Calculated properties

Calculations on CoNiRu2 (P-6m2) (on the lattice of MoRu2Co) with DFT-PBEsol yield a Drude plasma energy (along c) of 3.888 eV, a resistivity times mean free path, ρλ (mean over directions) of 6.725 10⁻¹⁶ Ω m², a resistivity times mean free path, ρλ (in the basal plane) of 5.542 10⁻¹⁶ Ω m² and a resistivity times mean free path, ρλ (along c) of 11.74 10⁻¹⁶ Ω m². With GFN1-xTB (tight binding), we obtain for ordered Sn0.125Ge0.625Si0.25 (P3m1) (P3m1 order with 40% unlike pairs) a density of states within about 0.4 eV of the Fermi level of 0.127 states/eV per atom and an energy relative to the P3m1 order with 20% unlike pairs of 3.808 meV/atom. With DFT-PBEsol, we obtain for BiCl6Cs2Li (P4/mmm) a theoretical band gap of 1.31 eV. Measurements on ScAlO3 (Pnma) find a = 5.232, b = 7.204, c = 4.937 Å (diffraction, on the paper's own axes). Measurements on unstrained ScAlO3 (perovskite, Pnma) find a density of 4.28 g/cm³. Calculations on scandium orthoaluminate perovskite (Pnma) (-0.75% biaxial strain in the (010) plane) with DFT-PBEsol yield a lattice constant a of 5.187 Å, a lattice constant b of 7.261 Å, a lattice constant c of 4.888 Å, a density of 4.327 g/cm³, a mean distance to the nearest neighbour of 1.920 Å and a shortest distance from O to its first shell of neighbours of 1.874 Å. With HSE06@PBE, we obtain for ordered Sn0.125Si0.875 (P-43m) a theoretical band gap of 0.73 eV. With PET-OMat-S (machine-learned potential), we obtain for α-GeTe (R3m) (+1.5% biaxial strain in the (0001) plane, other dimensions held) an energy relative to the unstrained cell of 3.533 meV/atom and a mean in-plane stress, positive in tension of 1.294 GPa. With DFT-PBE, we obtain for ClNaO3 (P21/m) a mean electron effective mass of 2.51 m_e. With DFT-PBEsol, we obtain for BiGaS3 (R3c) a lowest optical phonon at the zone centre (negative if imaginary) of 51.83 cm⁻¹. With GFN1-xTB (tight binding), we obtain for CGe3Si3Sn (Cm) (+2.4% uniaxial strain along [001]) a volume of 20.7 Å³/atom. Measurements on unstrained GaAs (F-43m) find a density of 5.3169 g/cm³ (single crystal, 298 K). With DFT-PBE, we obtain for cubic gallium monoarsenide (-1.6% biaxial strain in the (001) plane) a density of 5.157 g/cm³, a mean distance to the nearest neighbour of 2.473 Å, a shortest distance from Ga to its first shell of neighbours of 2.473 Å, a longest distance from Ga to its first shell of neighbours of 2.473 Å and a strain normal to the (001) plane of 1.330 %. Calculations on As2MgSn (R3m) (+0.75% uniaxial strain along [11-20]) with PET-MAD-S 1.6 (machine-learned potential) yield an energy relative to the unstrained cell of 0.290 meV/atom and a uniaxial stress, positive in tension of 0.437 GPa. With DFT-PBEsol, we obtain for ordered Ge0.75Si0.25 (C2/m) (+1.6% biaxial strain in the (100) plane) a lattice constant a of 7.954 Å, a lattice constant b of 8.077 Å, a lattice constant c of 6.988 Å, a density of 4.489 g/cm³, a mean distance to the nearest neighbour of 2.419 Å and a shortest distance from Ge to its first shell of neighbours of 2.418 Å. Calculations on ISbSn2 (P3m1) with PET-OMat-S (machine-learned potential) yield a lowest optical phonon at the zone centre (negative if imaginary) of 46.26 cm⁻¹. With DFT-r2SCAN, we obtain for n = 3 Ruddlesden–Popper O10Sr4Ti3 a volume of 12.6 Å³/atom. With DFT (LDA), we obtain for Hf4W3 (Imm2) a formation energy of 0.28 eV/atom. In the lab, In (phase not stated) shows a band gap of 0 eV (a metal, no gap). Calculations on In (R-3m) with revPBE yield a theoretical band gap of 0.00 eV. Calculations on ordered In0.5Al1.5O3 (R32) (R3 order with 38% unlike pairs) with MACE-MPA-0 (machine-learned potential) yield a transverse speed of sound in a polycrystal of 4.656 km/s and an elastic Debye temperature of 722.8 K. Calculations on a two-dimensional structure of boron nitride with DFT-PBE yield an ionization energy of 5.82 eV. With DFT-PBE, we obtain for HgNi2Si (P4/mmm) a density of states within about 0.2 eV of the Fermi level of 0.355 states/eV per atom, a mean Fermi velocity of 6.040 10⁵ m/s, a shear modulus (Hill average) of 41.65 GPa, a Young's modulus (Hill average) of 113.3 GPa, an elastic constant C11 of 209.5 GPa and an elastic constant C12 of 130.4 GPa. With DFT-r2SCAN, we obtain for CrPb (P63/mmc) (remark: not the ground state) a density of states within about 0.2 eV of the Fermi level of 0.636 states/eV per atom, a mean Fermi velocity of 5.611 10⁵ m/s, a spin polarisation near the Fermi level of -5.16 % and a largest spin moment on one atom of 3.657 μB. When Rb (Im-3m) is measured, the band gap is 0 eV (a metal, no gap). With DFT-PBE, we obtain for body-centered cubic elemental rubidium a theoretical band gap of 0.00 eV. Calculations on ordered Ta0.5Nb0.5Mo (P2/m) with PET-MAD-S 1.6 (machine-learned potential) yield a bulk modulus of 154 GPa. Calculations on ordered BaZr0.5Ti0.5O3 (Amm2) (-1% biaxial strain in the (100) plane) with DFT-PBE (remark: without LO-TO splitting) yield a highest zone-center phonon frequency of 670 cm-1. Calculations on In4Al2P3Sb3 (Cm) (on the lattice of In4Al2P3As3) with DFT-PBEsol yield a theoretical band gap of 0.37 eV. With PBE+D3(BJ), we obtain for ordered BiTeCl0.5I0.5 (P3m1) (remark: without LO-TO splitting) a highest zone-center phonon frequency of 176 cm-1. Calculations on Al3O6V (R3) with PET-OMat-S (machine-learned potential) yield a lowest optical phonon at the zone centre (negative if imaginary) of 254.1 cm⁻¹. With DFT-r2SCAN, we obtain for ordered Ba0.5Sr0.5ZrO3 (P4/mmm) (+1.2% biaxial strain in the (001) plane) a mean electron effective mass of 0.52 m_e. Calculations on ordered AlP0.5As0.5 (P-4m2) (-2.4% biaxial strain in the (001) plane) with DFT-PBE yield a theoretical smallest direct gap of 1.518 eV. With SevenNet-0 (machine-learned potential), we obtain for CaO4SrV (I4mm) (-2.4% uniaxial strain along [001], other dimensions held) an energy relative to the unstrained cell of 4.728 meV/atom and a uniaxial stress, positive in tension of -4.896 GPa. Calculations on ZnSnGe2O4 (I4mm) with DFT-r2SCAN yield a theoretical smallest direct gap of 1.525 eV. As measured, ZrO2 (phase not stated) has a band gap of 5.8 eV. With PBEsol0, we obtain for zirconium(IV) oxide (Pbcn) a theoretical band gap of 6.59 eV. With DFT-PBE, we obtain for a two-dimensional structure of AsS3Sb (remark: doubtful) an ionization energy of 5.94 eV.